Simulation summary

[DFT-PBEsol] cubic Sr₂NiWO₆, -2.4% biaxial strain in the (111) plane: volume = 12 Å³/atom; vs measured: unstrained Sr2NiWO6 (I4/m): volume 12.22 Å³/atom (diffraction)
[BLYP] Ta₂NbSi₆ (C222), +1% biaxial strain in the (001) plane: density of states within about 0.2 eV of the Fermi level = 0.329 states/eV per atom
[DFT-PBE] Co₂PtPd (Pmmm), spins alternating (001) planes: lattice constant a = 2.706 Å, lattice constant b = 3.668 Å, lattice constant c = 5.389 Å, density = 13.02 g/cm³, mean distance to the nearest neighbour = 2.642 Å
[revPBE+D3(BJ)] AuSb₂ (Fm3̄m), on the lattice of AuGa2 (remark: doubtful): mean Fermi velocity = 9.816 10⁵ m/s
[MACE-MPA-0 (machine-learned potential)] Sr₂RuNbO₆ (P4/mmm): volume = 13 Å³/atom
[PBE+U] Sr₃SmV₂O₉ (P6₃/mmc): lattice constant a = 5.750 Å, lattice constant c = 14.96 Å
[DFT-PBEsol] alpha-NaVO₃, +1% biaxial strain in the (100) plane (remark: doubtful): hole mass (harmonic mean over directions) = 4.431 m_e
[DFT-PBEsol] 15R-SiC, +1.2% biaxial strain in the (0001) plane: strain normal to the (0001) plane = -0.246 %
[DFT-PBE] MgCdSn2O6 (R3), +5.4% shear strain between [11-20] and [0001] (remark: doubtful): hole mass (harmonic mean over directions) = 2.426 m_e
[DFT (LDA)] TiSiC₂ (P3m1), -1% biaxial strain in the (0001) plane: theoretical band gap = 1.0 eV
[PET-MAD-S 1.6+D3(BJ) (machine-learned potential)] BiScSe2Te (R3m): shear modulus (Hill average) = 26.00 GPa, Young's modulus (Hill average) = 63.63 GPa, elastic constant C11 = 84.77 GPa, elastic constant C12 = 20.51 GPa, elastic constant C13 = 20.22 GPa, elastic constant C33 = 59.03 GPa
[DFT (LDA)] Co₇Ge₄ (P6̄m2), +1.5% biaxial strain in the (0001) plane: strain normal to the (0001) plane = -1.075 %
[rev-vdW-DF2] MnSiCl₆ (R3): net magnetic moment = 0.6 μB/atom
[DFT-r2SCAN] ordered ZnTe₀.₅S₀.₅ (P4̄m2): mean electron effective mass = 0.17 m_e
[PBE+U] V₂AlO₅ (Cmcm): volume = 11 Å³/atom
[DFT-PBEsol] NaScHf₂O₆ (Pmm2), at 3 GPa (remark: doubtful): hole mass (harmonic mean over directions) = 1.797 m_e
[DFT-PBE] DyScTe2 (R-3m): net magnetic moment = 1.1 μB/atom
[PBE+D3(BJ)] ordered In₀.₅Ga₀.₅S (P6̄m2), -1% biaxial strain in the (0001) plane: strain normal to the (0001) plane = 0.587 %
[PBE+U] La₂FeCoO₆ (P2₁/c): volume = 12 Å³/atom
[DFT-PBEsol] TiCu (R3̄m): density of states at the Fermi level = 1.135 states/eV per atom, mean Fermi velocity = 3.670 10⁵ m/s, energy relative to the P-6m2 structure = 5.36 meV/atom
[DFT (LDA)] ZrWS₄ (P6̄m2) (remark: doubtful): density of states within about 0.2 eV of the Fermi level = 0.184 states/eV per atom
[PBE+D3(BJ)] VNb₃S₄Se₄ (P3̄m1), +2% biaxial strain in the (0001) plane: net magnetic moment = 0.1 μB/atom
[DFT-PBE] Sc₂InGaN₄ (P3m1), P3m1 order with 10% unlike pairs: volume = 14 Å³/atom
[PET-OMAD-S (machine-learned potential)] SnCSi (Cm) (remark: without LO-TO splitting): highest zone-center phonon frequency = 978 cm-1
[DFT-PBE] CdCu3O4 (Pm-3m) (remark: doubtful: it includes the strain energy of another functional's geometry): formation energy = -0.4 eV/atom
[DFT-PBE] CoNiGeSi (Pm), -0.8% uniaxial strain along [100]: longest distance from Si to its first shell of neighbours = 2.737 Å, mean transverse strain = 0.385 %
[DFT-PBE] GaPb (R3̄m): density of states within about 0.2 eV of the Fermi level = 0.453 states/eV per atom, mean Fermi velocity = 12.04 10⁵ m/s
[DFT-r2SCAN] δ-TaN (Fm3̄m): volume = 11 Å³/atom; vs measured: TaN (P6/mmm): volume 11.28 Å³/atom (diffraction)
[SCAN] BaPbNb₂O₆ (P4mm): density of states within about 0.2 eV of the Fermi level = 0.293 states/eV per atom
[PET-MAD-S 1.6 (machine-learned potential)] K₂Hf₂O₅ (Pnna), -2.25% biaxial strain in the (001) plane: energy relative to the unstrained cell = 10.73 meV/atom, mean in-plane stress, positive in tension = -5.143 GPa
[DFT-PBEsol] CoNi2Al (R-3m): net magnetic moment = 0.5 μB/atom
[DFT-PBEsol] ordered Cd₀.₅Zn₀.₅F₂ (Cmmm), at 3 GPa: volume = 13 Å³/atom